First-principles data

[MACE-MPA-0 (machine-learned potential)] Ga₃Li₂NaS₃Se₃ (space group P31m, no. 157): formation energy = -0.78 eV per atom
[DFT-PBEsol] SnPb₃Te₄ (space group P4/mmm, no. 123): lattice constant a = 4.520 Å, lattice constant c = 12.79 Å
[SevenNet-l3i5 (machine-learned potential)] Pt₂MoSi₃ (space group Pmc2₁, no. 26), neutral point defect Va_Mo, 24-atom supercell, elemental reference states: formation energy = 1.58 eV
[DFT-PBEsol] TaNbC (space group P3m1), neutral Nb vacancy, 27-atom cell, from the pure elements: formation energy = 5.10 eV
[revTPSS] YOCl (space group P4/nmm, no. 129), point defect Se_Cl, doped at 1 in 8, biaxially strained by -1.5% in the (001) plane (remark: doubtful: it includes the strain energy of another functional's geometry): substitution energy = 2.87 eV
[DFT (LDA)] TiRu, (110) surface slab, ca. 9 Å thick, outermost ruthenium exchanged for rhodium: computed band gap = 0.00 eV
[DFT-PBEsol] In₂B₂AsP₃ (space group Pm, no. 6), point defect Zn_In (next to 1 As and 3 P), substituted fraction x = 1/8: computed gap between filled and empty levels = 0.000 eV
[SCAN] Hf₂SrPbO₆ (space group P4/mmm, no. 123) (remark: doubtful): electron effective mass = 0.82 electron masses
[DFT-PBEsol] TiO2(B) (space group C2/m), (100) surface, 11.7 Å film: computed smallest direct gap = 2.952 eV; vs measured: bulk TiO2 (anatase, I41/amd): smallest direct gap 3.98 eV (experiment quoted from earlier work)
[DFT-PBE] Pd (space group Fm-3m), neutral Pd vacancy, 27-atom cell (remark: doubtful): density of states within about 0.4 eV of the Fermi level = 1.630 states/eV per atom
[PET-OMAD-S (machine-learned potential)] Bi₃Pd₆SbSe₄ (space group Cm, no. 8): shear modulus (Hill average) = 15.04 GPa, Young's modulus (Hill average) = 42.06 GPa, highest zone-centre vibration of the computed cell = 235.3 cm⁻¹, energy of mixing from Pd3Bi2Se2 and Pd3Sb2Se2 in the C2/m structure = -6.467 meV/atom, Poisson's ratio (Hill average) = 0.399, longitudinal speed of sound in a polycrystal = 3.044 km/s
[DFT-PBEsol] NiPtSi₂ (space group Pm, no. 6), neutral point defect Va_Pt (site 3 of 3), 24-atom supercell, elemental reference states: formation energy = 2.08 eV